Simulation summary

RhO2 (P42/mnm), at 1.5 GPa by DFT-r2SCAN => volume 10.3 Å³/atom
Mg2BaSb2 (P-3m1) by PET-MAD-S 1.6 (machine-learned potential) => volume 32.5 Å³/atom; vs lab value: volume 31.92 Å³/atom (diffraction)
alpha-Ca, under 3 GPa by DFT (LDA) => volume 33.5 Å³/atom; vs lab value: Ca (Fm-3m) at ambient pressure: volume 43.34 Å³/atom (diffraction)
AgRu (R-3m) by optB86b-vdW => volume 15.2 Å³/atom